Within HSE, Cd7ZnS6Se2 (P3m1) is found to have a computed smallest direct gap of 1.775 eV.

Pt2Sn2MoWS12 (C2) was studied in rev-vdW-DF2, where its computed smallest direct gap equals 0.473 eV.

Within HSE, La3Li3Bi4 (I-43d) is found to have a computed smallest direct gap of 0.749 eV.

Within HSE12, TeS2 (P41212) is found to have a computed smallest direct gap of 2.183 eV and a median energy of the optical transitions of 3.999 eV.

Within HSEsol, Al2InGa5As7Sb (Pm) is found to have a computed smallest direct gap of 0.337 eV.

Within HSE06+D3, C3H3BrN2O3 (P21/m) (-0.5% (001) biaxial strain) is found to have a computed smallest direct gap of 4.287 eV, an energy relative to the unstrained cell of 0.129 meV/atom and a mean in-plane stress, positive in tension of -0.088 GPa.

As measured, SiO2 (P42/mnm) has an optical gap of 8.75 eV (single crystal, 290 K, optical absorption threshold). Within HSE06@PBE, α-quartz SiO2 (P3121) is found to have a computed smallest direct gap of 7.969 eV.

Within HSE, CrRuP (Pnma) (+1.6% (001) biaxial strain) is found to have a computed smallest direct gap of 0.416 eV and a largest spin moment on one atom of 3.368 μB.

When Mg2SiO4 (forsterite, Pnma) at ambient pressure is measured, the optical gap is 7.5 eV (single crystal, onset of absorption, possibly excitonic, band gap may be higher, optical transmission). wadsleyite (Mg2SiO4) (Imma) (at 20 GPa) was studied in EV93, where its computed smallest direct gap equals 5.921 eV.

Rb2KCu3Sb2 (R-3m) was studied in HSE, where its computed smallest direct gap equals 1.889 eV and its median energy of the optical transitions equals 3.931 eV.

Within LAK, ordered Cd0.75Zn0.25S (R-3m) is found to have a computed smallest direct gap of 1.028 eV.

Cu4ZnCdGe2S2Se6 (Cm) (at 4.5 GPa) was studied in HSE, where its computed smallest direct gap equals 1.271 eV.